First-principles data

Crystal	Space group	Case	Theory	Result	lab value
WSSe	P-3m1	-1.6% biaxial strain in the (0001) plane	evGW0@r²SCAN	calculated E_gap 1.4 eV	WSSe (P3m1): optical gap 1.9 eV (film, 1 layer, 0 K, photoluminescence)
Cu3Al2GaS6	C2/m	-	r²SCAN	average volume per atom 19 Å³/atom	-
TiTaNbIr	F-43m	-	HSE	average volume per atom 16 Å³/atom	-
MgCuInS3	Cm	-	MACE-MPA-0 (machine-learned potential)	Hill-averaged shear modulus G_H 21.61 GPa; Young's modulus E in the Hill approximation 57.76 GPa; Γ-point frequency of the computational cell's topmost phonon branch 339.1 cm⁻¹; Poisson's ratio (Voigt–Reuss–Hill average) 0.337; longitudinal sound speed in the polycrystalline material 4.874 km s⁻¹; shear sound speed (polycrystalline) 2.419 km s⁻¹	-
Li2GeSe2Te	Imm2	+3% biaxial strain in the (001) plane	r²SCAN	cell parameter a 4.251 Å; b-axis length 12.66 Å; lattice parameter c 5.900 Å; ρ_calc 3.893 g/cc; average distance from each atom to its closest neighbor 2.458 Å; minimum first-shell distance around Te 2.692 Å	-
InGaAsBi	P-4m2	-	PET-OMat-S (machine-learned potential)	average volume per atom 32 Å³/atom	-
Ru2Si	P-62m	on the lattice of Co2Si	revTPSS	DOS within ~0.2 eV of E_F 0.546 states/eV per atom	-
Hf2VMo2	R-3m	+2.4% uniaxial strain along [11-20]	PET-OMAD-S (machine-learned potential)	total energy per atom referenced to zero strain 2.398 meV atom⁻¹; applied uniaxial stress (σ > 0 for tension) 2.033 GPa	-
LiLa2NbO6	P21/c	+1% biaxial strain in the (001) plane	HISS	calculated smallest direct gap 5.907 eV	-
RbLi2BiBr3Cl3	P1	-0.5% biaxial strain in the (100) plane	GGA-PBEsol	frequency of the lowest Γ-point optical mode (negative values denote imaginary frequencies) 38.36 cm⁻¹; average high-frequency dielectric constant 3.184; directionally averaged long-wavelength refractive index 1.784	-
CuTe2S	Cm	-	HSE	DOS within ~0.2 eV of E_F 0.218 states/eV per atom; mean magnitude of the group velocity on the Fermi surface 7.347 10⁵ m/s	-
Ag5Pb	R32	-	AM05	average volume per atom 18 Å³/atom	-